First-principles data

Formula & Space group & System & expt. & Theory & Remark & Result \\
\hline
InAg$_{2}$BSe$_{4}$ & I$\bar{4}$ & - & - & the study of doping limits (r2SCAN, against HSE06's band edges) & - & n-type doping limit below the conduction-band bottom 0.697 eV \\
Cu$_{16}$Mg$_{32}$Sc$_{16}$N & P4/mmm & ISPIN = 1 & - & r2SCAN & - & volume 19.2 Å³/atom \\
Al$_{2}$BeTe$_{4}$ & I$\bar{4}$ & - & - & HSE06 & - & formation energy -0.55 eV/atom \\
Sr$_{8}$Ba$_{23}$RbO$_{32}$ & P4/mmm & - & - & r2SCAN0 & - & density 5.75 g/cm³; energy above competing phases 56 meV/atom \\
GaCo$_{2}$Y$_{2}$ & Immm & - & - & r2SCAN & - & density 6.44 g/cm³; energy above competing phases 70 meV/atom; cohesive energy 4.43 eV/atom; states at Fermi level 0.35 per eV per atom \\
Mn2Si & I4/mmm & (103) surface & - & r2SCAN & - & surface energy 1.47 J/m2 \\
SiSe & I41/amd & - & - & HSE06 & - & calculated band gap 1.66 eV \\
IrZr$_{2}$ & I4/mcm & - & - & LDA & - & volume 19.2 Å³/atom \\
BiTl$_{3}$Te & P4/nmm & - & - & r2SCAN & - & density 9.44 g/cm³; energy above competing phases 67 meV/atom; cohesive energy 2.32 eV/atom; states at Fermi level 0.48 per eV per atom \\
Ag2HgSnTe2S2 & P1 & (010) surface & - & r2SCAN+rVV10 & - & surface energy 0.38 J/m2 \\
Zr2BN & Cmcm & - & - & r2SCAN & - & volume 12.9 Å³/atom \\
ZnTa$_{4}$B & P4/mcc & (102) slab & - & PBEsol & - & surface energy 3.01 J/m2 \\
Ti8C3N2 & R-3m & (01-12) surface & - & r2SCAN & - & adsorption energy of whole H2O in r2SCAN -0.94 eV \\
In$_{7}$Ba$_{2}$Ge & P$\bar{4}$m2 & - & - & r2SCAN & - & density 6.45 g/cm³; energy above competing phases 23 meV/atom; cohesive energy 2.95 eV/atom; states at Fermi level 0.26 per eV per atom \\
Ga4As3P & P-43m & - & - & r2SCAN & - & density 5.02 g/cm³; energy above competing phases 5 meV/atom; cohesive energy 3.38 eV/atom \\
SnCdCuAgSe$_{4}$ & I$\bar{4}$ & (101) slab & - & r2SCAN+rVV10 & - & surface energy 0.48 J/m2 \\
In$_{4}$SiS$_{4}$ & Pa$\bar{3}$ & - & - & r2SCAN & - & net magnetic moment 0.00 μB/atom \\
CrWB & Pnma & - & - & r2SCAN & - & formation energy -0.29 eV/atom \\
Mg3V2O8 & R-3m & - & - & r2SCAN & - & volume 10.9 Å³/atom \\
Zn$_{2}$MgTe$_{2}$Se & Cmc2$_{1}$ & - & - & the study of doping limits (r2SCAN+rVV10, against HSE06's band edges) & - & n-type doping limit below the conduction-band bottom 0.41 eV; p-type doping limit above the valence-band top -0.29 eV; higher doping limit 0.41 eV \\
Fe3Co4 & I4/mmm & (110) surface & - & r2SCAN & on (110), next to Co and Fe & barrier to splitting adsorbed H2O in r2SCAN 0.68 eV; barrier to splitting gaseous H2O in r2SCAN 0.12 eV; energy of H2O's fragments side by side in r2SCAN -1.86 eV; transition-state energy for splitting H2O in r2SCAN 0.122 eV \\
Ca$_{2}$P$_{2}$Se$_{6}$ & P2$_{1}$/c & - & - & r2SCAN & - & bulk modulus 34 GPa \\
Cd(OH)2 & P-3m1 & - & bulk modulus = 37.6 GPa (powder, 300 K, X-ray diffraction in a diamond anvil cell) & r2SCAN+rVV10 & - & bulk modulus 56 GPa \\
LaMg2Cu9 & P63/mmc & (10-10) surface & - & r2SCAN & - & surface energy 1.28 J/m2 \\